First-principles data

Q: What does PBEsol+SOC give for CrRh6Ag (P4/mmm)?
A: The calculated Eg is 0.0 eV.

Task: estimate the MGGAC result for Al₂CSc₄SiZr₂ (I4/mmm, No. 139) (-1.2% [100] uniaxial strain).
Answer: density of electronic states g(E) within roughly 0.2 eV on either side of the Fermi level 0.429 states/eV per atom

Task: estimate the DFT (LDA) result for In3TeSeS2 (P1) (remark: doubtful: it includes the strain energy of another functional's geometry).
Answer: energy per atom referenced to the P1̄-ordered phase with 80% unlike pairs 2.340 meV atom⁻¹

Task: estimate the r2SCAN+rVV10 result for C₁₈H₄I₄N₄S₄ (P1̄, No. 2) (pressurized to 4 GPa).
Answer: maximum distance from N to its first-shell neighbors 1.362 Å and ΔV/V0 -15.96 %

Q: What does BLYP give for PdPt₅ (P4/mmm, No. 123)?
A: The density of electronic states g(E) within roughly 0.2 eV on either side of the Fermi level is 2.108 states/eV per atom.

Task: estimate the DFT (PBEsol) result for Ba₂OPo (P4/nmm, No. 129).
Answer: hole effective mass mh* harmonically averaged over directions 0.545 mₑ, Voigt–Reuss–Hill shear modulus 16.81 GPa, modulus of elasticity (Hill average) 43.79 GPa, C11 62.48 GPa and C12 44.26 GPa

Task: estimate the PBEsol+DMFT result for CuAl2-type FeGe₂ (sheared by +4.5% between the [110] and [001] axes).
Answer: calculated Eg 0.0 eV
Experimentally, unstrained FeGe2 (I4/mcm) has a band gap of 0 eV (metallic, no gap).

Task: estimate the vdW-DF-C09 result for Ag7In (Fm-3m).
Answer: K0 109 GPa

Q: What does DFT (r2SCAN) give for PbRhSc₃SiY₃ (P6̄, No. 174) (-1.2% (0001) biaxial strain)?
A: The out-of-plane strain normal to (0001) is 1.322 %.

Task: estimate the DFT (PBEsol) result for GeS₂ (P2₁/c, No. 14).
Answer: calculated Eg 2.1 eV
As measured, GeS2 (amorphous, glass) has an optical gap of 3.2 eV (approximate).

Task: estimate the DFT (PBEsol) result for Mn5Si3-type Si₃Y₅ (with the lattice vectors of Y₅Ge₃).
Answer: density of electronic states g(E) within roughly 0.4 eV on either side of the Fermi level 0.685 states/eV per atom

Task: estimate the DFT (PBEsol) result for AsBaCdF (P4/nmm, No. 129) (+0.75% [001] uniaxial strain).
Answer: hole effective mass mh* harmonically averaged over directions 0.344 mₑ, total energy per atom referenced to zero strain 0.164 meV atom⁻¹ and longitudinal stress in uniaxial tension (+) or compression (−) 0.329 GPa